* monoclinic Cu2Sn3SiN4 (space group P2_1): r2SCAN+rVV10 cell volume per atom 18.5 Å3/atom
* GaGeSi2N5 (space group Cm): r2SCAN cell volume per atom 10.1 Å3/atom
* cotunnite-type titanium dioxide: r2SCAN cell volume per atom 8.5 Å3/atom; vs lab value: TiO2 (P42/mnm): volume 10.41 Å³/atom (diffraction)
* tetragonal yttrium zinc molybdenum oxide YZn2MoO6 (space group I4_1/acd): r2SCAN cell volume per atom 12.1 Å3/atom
* Ca2PdGa7 (space group P-4m2): r2SCAN cell volume per atom 19.3 Å3/atom
* monoclinic YScMnNiIr (space group P2/c), spin-paired calculation: r2SCAN cell volume per atom 17.4 Å3/atom
* hexagonal Nb3Mn3ZnGeSi (space group P-6): r2SCAN cell volume per atom 15.2 Å3/atom
* orthorhombic TiZnSn6 intermetallic (space group Aea2): r2SCAN cell volume per atom 24.8 Å3/atom